At the PBEsol level, SnSi4C5 in P3m1 (+4.5% uniaxial strain along [11-20]) shows an average volume per atom of 11.7 Å³/atom.

At the PBEsol level, ordered Ta₁.₅Nb₁.₅Sn in R32 shows a near-Fermi-level density of states (DOS, window half-width ≈ 0.2 eV) of 1.281 states/eV per atom.

According to r²SCAN0, LiHFePO₅ in P1̄ (spins ferromagnetic) has a maximum spin magnetic moment on a single atom of 4.386 Bohr magnetons.

According to PBEsol, CuAu-ordered In₀.₅Ga₀.₅P in P4̄m2 (remark: doubtful) has a Poisson's ratio (Voigt–Reuss–Hill average) of 0.270.

At the vdW-DF2 level, PtMoSe₄ in P2/m shows a heat of formation of -0.26 eV/atom.

According to PBEsol, wurtzite beryllium oxide in P6₃mc (+0.5% biaxial strain in the (0001) plane) (remark: without LO-TO splitting) has a highest phonon wavenumber at q = 0 (without LO–TO splitting) of 865 cm-1. As measured, unstrained BeO (bromellite, P63mc) has a highest zone-centre phonon of 1097 cm⁻¹ (Raman).

At the PBE level, TiSnPt2S8 in C2/m shows a distance from platinum to the closest atom in its first coordination shell of 2.399 Å and a longest Pt bond length in the first coordination shell of 2.420 Å.

According to PBE, titanium orthosilicate in Cmmm has an average electron effective mass of 0.84 m_e.

At the r2SCAN level, BaCd in Pm3̄m shows a heat of formation of -0.35 eV/atom.

At the PBE level, a sheet of PtSe2 shows an E_vac − E_CBM of 4.35 eV.

At the GLLB-SC level, YGa2Al3N6 in P3m1 (+3% biaxial strain in the (11-20) plane) shows a hole effective mass mh* harmonically averaged over directions of 0.749 m_e.

At the LDA level, In₂GaSb₃ in I4̄m2 shows a heat of formation of -0.08 eV/atom.

At the HSE06@PBE level, ordered Al₀.₅Ga₁.₅O₃ in R3 (-0.8% biaxial strain in the (10-10) plane) shows a calculated direct gap Eg,dir of 5.313 eV. Measurements on Al0.5Ga1.5O3 (alloy, monoclinic beta, C2/m) find a band gap of 5.15 eV (film, XPS energy loss onset).

At the PBE level, Bi3FeAl2O9 in P4/mmm shows a net spin moment of 0.16 μB/atom.

At the PBE level, CoAg₂Al₃ in P3m1 (-3% uniaxial strain along [1-100]) shows a cell length a of 2.836 Å, a cell length c of 12.88 Å, a ρ of 6.429 g cm⁻³, an average nearest-neighbor distance ⟨dNN⟩ of 2.609 Å, a distance from aluminum to the closest atom in its first coordination shell of 2.425 Å and a longest Al bond length in the first coordination shell of 2.942 Å.

At the r2SCAN level, layered perovskite KLaTiO₄ (+0.8% biaxial strain in the (001) plane) (remark: doubtful) shows a hole effective mass mh* harmonically averaged over directions of 5.663 m_e.